DFT results

With derived from HSE06, and from the study of a defect (r2SCAN, against HSE06's band edges), we obtain for interstitial H in calcite-type InBO3 (space group R-3c) a formation energy of H⁺ at hydrogen's donor level of 2.41 eV.
Calculations on ordered TlBr<sub>0.25</sub>Cl<sub>0.75</sub> (space group Im-3m) with r2SCAN+rVV10 yield a net magnetic moment of 0.00 μB/atom.
With DFT (r2SCAN), we obtain for CaLaPt<sub>4</sub> (space group F-43m) a shear modulus of 61 GPa and a Young's modulus of 161 GPa.
Calculations on Fe<sub>2</sub>B (diiron boride) (space group Fddd) with DFT (r2SCAN) yield a formation energy of -0.24 eV/atom. In experiments on Fe2B (I4/mcm), the formation enthalpy is -17 kcal/mol, or -0.246 eV/atom (298 K).
Calculations on Cs<sub>2</sub>LiCuTe<sub>2</sub> (space group Pccm) with HSE06+D3 yield a theoretical band gap of 2.00 eV.
Calculations on CsTi30Ga9C18O6 (space group P-62m) with DFT (r2SCAN) yield a volume of 13.1 Å³/atom.
With DFT (r2SCAN), we obtain for CdZn<sub>2</sub>Be<sub>2</sub>S<sub>5</sub> (space group C2) a volume of 18.2 Å³/atom.
Calculations on Ti<sub>14</sub>Nb<sub>5</sub>O<sub>4</sub>N<sub>17</sub> (space group P-1) with DFT (r2SCAN) yield a bulk modulus of 254 GPa.
Calculations on the (0 0 1) facet of HfGeSe<sub>4</sub> (space group P2<sub>1</sub>/c) with r2SCAN+rVV10 yield a surface energy of 0.35 J/m2.
With hybrid DFT (HSE06), we obtain for La<sub>2</sub>HgPdO<sub>6</sub> (space group P2<sub>1</sub>/c) a theoretical least direct gap of 2.41 eV and a theoretical band gap with spin-orbit coupling of 2.39 eV.
With DFT (r2SCAN), we obtain for the (11-20) surface of CrFe2 (space group P-3m1) a surface energy of 2.74 J/m2.
Calculations on RbPt3In5Ga (space group P3m1) with r2SCAN+rVV10 yield a bulk modulus of 55 GPa.
With DFT (r2SCAN), we obtain for ordered Mg<sub>0.5</sub>Zn<sub>1.5</sub>PtO<sub>4</sub> (space group Cmm2) a volume of 11.1 Å³/atom.
With DFT (r2SCAN), we obtain for Pd<sub>4</sub>Be<sub>3</sub>Si (space group Im-3m) a mean surface energy of the equilibrium shape of 1.47 J/m², a share of the equilibrium shape on its main form of face of 64 %, a flatness of the equilibrium shape of 1, an elongation of the equilibrium shape of 1, a sphericity of the equilibrium shape of 0.96 and a formation energy of a 5 nm particle of -0.380 eV per atom.
Calculations on Zr3Si2As4 (space group P4/nmm) with DFT (r2SCAN) yield a shear modulus of 65 GPa and a Young's modulus of 165 GPa.
With DFT (r2SCAN), we obtain for Ti2Si (space group P63/mmc) a density of 4.58 g/cm³, an energy above competing phases of 57 meV/atom, a cohesive energy of 5.34 eV/atom and a states at Fermi level of 0.11 per eV per atom.
With r2SCAN+rVV10, we obtain for Pb2CdS3 (space group Pnma) a static permittivity that screens a point charge of 30.5.
With DFT (r2SCAN), we obtain for the (10-10) facet of InPF<sub>6</sub> (space group R-3) a surface energy of 0.11 J/m2.
With DFT (r2SCAN), we obtain for a dilute Cu dopant in Hf<sub>5</sub>Os<sub>6</sub>Ga<sub>2</sub> (space group I4/mmm) a heat of solution of Cu of 0.95 eV, a heat of solution of Cu at saturation of 0.95 eV, a change of volume by one atom of Cu of -2.0 Å³ and an excess of the heat at saturation over that from the element of 0.00 eV.
Calculations on KCu<sub>3</sub>Ni<sub>3</sub>Ga(P<sub>2</sub>O<sub>7</sub>)<sub>4</sub> (space group P1) with r2SCAN+U yield a volume of 11.0 Å³/atom.
Calculations on the (0 0 1) facet of Sc<sub>3</sub>Zr<sub>4</sub>Pd<sub>4</sub> (space group I4/mmm) with DFT (r2SCAN) yield a surface energy of 1.07 J/m2.
Calculations on the (1 1 1) facet of Co<sub>3</sub>CdN (space group Pm-3m) with DFT (r2SCAN) yield a surface energy of 1.54 J/m2.
With DFT (r2SCAN), we obtain for the (331) surface of cubic Laves phase YCo2 (space group Fd-3m) a work function of 3.17 eV.
Calculations on Ni<sub>2</sub>O<sub>3</sub> (nickel(III) oxide) (space group R-3) with r2SCAN+U yield a volume of 9.1 Å³/atom.
Calculations on CaSi<sub>4</sub>O<sub>9</sub> (space group P2<sub>1</sub>) with DFT (r2SCAN) yield a formation energy of -3.06 eV/atom.
With r2SCAN+U, we obtain for CaV7O8 (space group Fm-3m) a shear modulus of 96 GPa and a Young's modulus of 244 GPa.
With r2SCAN+rVV10, we obtain for Li6PbZnGa4F24 (space group P312) a density of 4.74 g/cm³, an energy above competing phases of 21 meV/atom and a cohesive energy of 4.23 eV/atom.
With r2SCAN+rVV10, we obtain for YSiTe3 (space group P-1) an energy of a vacancy of Te in a face of 1.92 eV.
Calculations on orthorhombic cesium lead bromide (space group Pnma) with r2SCAN+rVV10 yield a formation energy of -1.48 eV/atom.
Calculations on the (0 1 0) facet of LaTe<sub>3</sub> (lanthanum tritelluride) (space group Cmcm) with r2SCAN+rVV10 yield a work function of 5.21 eV. Experimentally, LaTe3 (Cmcm) has a work function of 4.7 eV (film, 20 nm, (010) face, Kelvin probe force microscopy immediately after exfoliation).
With DFT (LDA), we obtain for a neutral Cu vacancy in Ti4CuAu3 (space group Pmm2) a change of the net moment by a vacancy of 0.00 μB.
With DD-r2SCANH with spin-orbit coupling, we obtain for Ba<sub>7</sub>I<sub>2</sub>F<sub>12</sub> (space group P-6) an excess of the least direct gap over the band gap by DD-r2SCANH of 0.00 eV.